According to DFT-PBEsol, MgCdZn4Se6 (space group #8) has a volume of 23.9 Å³/atom.

According to DFT-r2SCAN, NpPd3 (space group #221) has a volume of 17.6 Å³/atom. Experimentally, it has a volume of 17.17 Å³/atom (diffraction).

According to SevenNet-0 (machine-learned potential), Mo4Ir2PtAg (space group #25) (+0.75% biaxial strain in the (001) plane) has a volume of 15.6 Å³/atom.

According to DFT-PBEsol, Ba3FeSn2O9 (space group #164) (+0.8% uniaxial strain along [11-20]) has a volume of 13.4 Å³/atom.